α-SnO, atomically thin sheet, 5 ML by LDA (remark: doubtful) -> work function φ 4.24 eV [experimental value: SnO (P4/nmm): work function 5.2 eV (film)]